Within RPBE, Co3S4 [Fd-3m] (+2.25% biaxial strain in the (001) plane) (remark: without LO-TO splitting) is found to have a highest zone-center phonon of 374 cm-1. Experiment gives Co3S4 (cubic thiospinel, Fd-3m) a highest zone-centre phonon of 389 cm⁻¹ (film, Raman spectroscopy).
Pt4Ge3 [C2/m] was studied in PBE, where its density equals 13.45 g/cm³, its mean distance to the nearest neighbour equals 2.454 Å, its lattice constant a equals 11.49 Å, its lattice constant b equals 3.776 Å, its lattice constant c equals 5.753 Å and its β of the conventional cell equals 98.99 °.
Within optB86b-vdW, Ti3ZrSi3Ge [Pm] is found to have a density of states within about 0.2 eV of the Fermi level of 0.368 states/eV per atom.
Pd6FeMn [P4/mmm] (lattice parameters set to MnFeNi6 values) was studied in PBEsol, where its density of states within about 0.2 eV of the Fermi level equals 0.727 states/eV per atom, its spin polarisation near the Fermi level equals -2.84 % and its largest spin moment on one atom equals 3.223 μB.
AgLiH2O2 [Pm] was studied in PET-OMat-S (machine-learned potential), where its volume equals 11.3 Å³/atom.
CuAgLa2As4 [P-4m2] (lattice parameters set to La2AgCuSb4 values) was studied in LAK, where its density of states within about 0.2 eV of the Fermi level equals 0.436 states/eV per atom.
Within HSE06, lithium orthotitanate [Cmcm] (sheared by +2.25% between the [001] and [010] axes) is found to have a theoretical smallest direct gap of 6.515 eV.
Within PBE+U, MnAgP2O7 [P21] is found to have a lattice constant a of 4.837 Å, a lattice constant b of 8.446 Å, a lattice constant c of 7.222 Å and a β of the conventional cell of 107.1 °.
Al2GaIn4P7 [R3m] was studied in GFN1-xTB (tight binding), where its volume equals 24.3 Å³/atom.
Within LDA, NiCo3Si8 [R-3m] is found to have a volume of 12.3 Å³/atom.
Within PBEsol, Hf2Zr3N5 [C2/m] (+3% shear strain between [001] and [010]) is found to have a mean distance to the nearest neighbour of 2.224 Å, a shortest distance from N to its first shell of neighbours of 2.201 Å and a longest distance from N to its first shell of neighbours of 2.327 Å.
GaInPSb [R3m] was studied in HSE06, where its theoretical band gap equals 0.46 eV.